Simulation summary

compound, space group, case, theory, remark, result, expt.
Y3Sc4GaN8, "Pm, No. 6", -, PET-OMat-S (machine-learned potential), -, min. optical phonon freq. at Γ (imag. as negative) 64.97 cm⁻¹, -
Ag2In, P63/mmc, -, DFT-PBEsol, -, volume per atom 18.4 Å³/atom, -
In2GaAlSe6, P-6m2, -, SevenNet-0 (machine-learned potential), -, volume per atom 25.4 Å³/atom, -
InGaSb2, "P3m1, No. 156", -, r²SCAN+D3(BJ), without LO-TO splitting, highest optical phonon frequency at Γ 212 cm⁻¹, -
PdSe2, Pa-3, -1% uniaxial strain along [111], DFT-PBEsol, -, lattice parameter a 6.148 Å; density ρ 7.558 g/cm³; mean nearest-neighbor separation 2.491 Å; shortest bond length from Pd to its first coordination sphere 2.561 Å; longest Pd bond length in the first coordination shell 2.578 Å; mean lateral strain ε_lat 0.369 %, "unstrained PdSe2 (distorted pyrite-type orthorhombic, Pbca): density = 6.77 g/cm³"
MnPtSb, "P42/mmc, No. 131", -, DFT (LDA), doubtful: it includes the strain energy of another functional's geometry, energy per atom referenced to the F-43m atomic arrangement 198.9 meV per atom, -
Ge3STe2, "P-3m1, No. 164", -, DFT-PBE, -, formation energy -0.09 eV/atom, -
GeSi3O8, "C2/m, No. 12", biaxially strained by -0.8% in the (001) plane, DFT-PBEsol, without LO-TO splitting, highest optical phonon frequency at Γ 906 cm⁻¹, -
FeCo3, Pmmm, -, PET-OMat-S (machine-learned potential), -, formation energy 0.02 eV/atom, -
AgMnBO3, "C2/c, No. 15", -, DFT-r2SCAN, -, total magnetic moment per atom 0.00 Bohr magnetons per atom, -
YLuO3, P3m1, -, AM05, -, min. optical phonon freq. at Γ (imag. as negative) 119.5 cm⁻¹, -
InN (indium(III) nitride), "F-43m, No. 216", -, GFN1-xTB (tight binding), -, volume per atom 17.4 Å³/atom, InN (P63mc): volume = 15.39 Å³/atom (diffraction)
TaHf5C4Si2, "P-3m1, No. 164", -, LAK, -, electronic DOS in a window of about ±0.4 eV centered on the Fermi energy 0.254 states/eV per atom, -
SiGe, Imm2, -, DFT-HSE06, -, theoretical minimum direct energy gap 0.994 eV, -
HfWS2Se2, "P3m1, No. 156", pressurized to 1 GPa, optB88-vdW, -, electronic DOS in a window of about ±0.4 eV centered on the Fermi energy 0.189 states/eV per atom, -
HgZnS2, "P63mc, No. 186", uniaxial strain ε = +2.4% along [11-20], DFT-PBEsol, -, volume per atom 22.3 Å³/atom, -
BiSb, R3m, +1.5% biaxial strain in the (11-20) plane, DFT-PBEsol, -, relative change in the (11-20) interplanar spacing -1.020 %, -
PbSi7C8, "P3m1, No. 156", pressurized to 5 GPa, DFT-PBEsol, without LO-TO splitting, highest optical phonon frequency at Γ 954 cm⁻¹, -
CdZnBr4, -, atomically thin sheet, DFT-PBEsol, -, theoretical minimum direct energy gap 3.229 eV, -
InLiSe, P4/mmm, -, DFT-PBEsol, -, electronic DOS in a window of about ±0.2 eV centered on the Fermi energy 0.339 states/eV per atom; average electron speed at the Fermi level 7.195 10⁵ m/s; Hill-averaged shear modulus G_H 14.55 GPa; Young's modulus (Voigt–Reuss–Hill average) 37.41 GPa; C11 53.26 GPa; C12 18.15 GPa, -
Zn2SSe, "P3m1, No. 156", biaxially strained by +1% in the (0001) plane, DFT-PBE, -, low-frequency dielectric constant 10.2, -
Zr2HfSnTe8, -, "sheet, +0.8% biaxial strain in its plane", DFT (LDA), -, work function Φ 5.48 eV, -
YCrO4, I41/a, -2% biaxial strain in the (001) plane, PW91, -, total magnetic moment per atom 0.17 Bohr magnetons per atom, -
Pb4CGe3, "Amm2, No. 38", -, PET-OMat-S (machine-learned potential), -, Hill-averaged shear modulus G_H 15.55 GPa; Young's modulus (Voigt–Reuss–Hill average) 41.52 GPa; VRH Poisson's ratio 0.335; polycrystalline longitudinal sound velocity 2.909 km/s; polycrystalline transverse sound velocity 1.451 km/s; Debye temperature from elastic wave velocities 156.4 K, -